Formula & Symmetry & Theory & Remark & net magnetization [μB/atom] & experiment \\
\hline
AgPtAc₂ & Pmc2₁ & r²SCAN & - & 0.00 & - \\
Pt₃P₂ & Pccn & r²SCAN & - & 0.00 & - \\
tetragonal LaOCl & P4/nmm & r²SCAN & - & 0.00 & - \\
Ba₄Ge₄H & Pmm2 & r2SCAN+rVV10 & - & 0.00 & - \\
Be₂SrSi₂O₇ & Pmn2₁ & GGA-PBEsol & - & 0.00 & - \\
Cu5Zn6S9 & P3m1 & r²SCAN & - & 0.00 & - \\
CdNa₂Br₂F₂ & I4/mmm & rev-vdW-DF2 & - & 0.00 & - \\
TaPbS₂ & P6₃/mmc & r²SCAN & - & 0.00 & - \\
CuAu-ordered InCuTe₂ & P4̄m2 & r2SCAN+rVV10 & - & 0.00 & - \\
CsHg & R-3m & r2SCAN+rVV10 & - & 0.00 & - \\
Li2MgGeO4 & P4122 & r²SCAN & - & 0.00 & - \\
RhF₃ & R3̄c & r2SCAN+rVV10 & - & 0.00 & - \\
BiKO₃ & R3̄ & r²SCAN & - & 0.00 & - \\
AlCo₂Tb₂ & Immm & r²SCAN & 4f moments left out & 0.00 & - \\
Ti₂Ca₂BaH₁₄ & I4/mmm & r²SCAN & - & 0.00 & - \\
Au₂MgSc & Fm3̄m & r2SCAN+rVV10 & - & 0.00 & - \\
EuGeF & R3̄m & r²SCAN & the magnetic order is undecided & 0.00 & - \\
Rh₂SmGe₂ & I4/mmm & r²SCAN & 4f moments left out & 0.00 & - \\
AgSc₃N & Pm3̄m & r²SCAN & - & 0.23 & - \\
ThCr2Si2-type LaCo2P2 & I4/mmm & r²SCAN & the magnetic order is undecided & 0.00 & net moment 0.184 μB/atom (at 2 K, from Arrott plots of the magnetisation, on a single crystal) \\
Li4Ca3O5 & R-3m & r²SCAN & - & 0.00 & - \\
Al₂Ir₂Ba & P4/nmm & GGA-PBE & - & 0.00 & - \\
1T-ZrTe₂ & - & GGA-PBE & - & 0.00 & - \\
PbPd₃ & Pm3̄m & GGA-PBE & - & 0.00 & - \\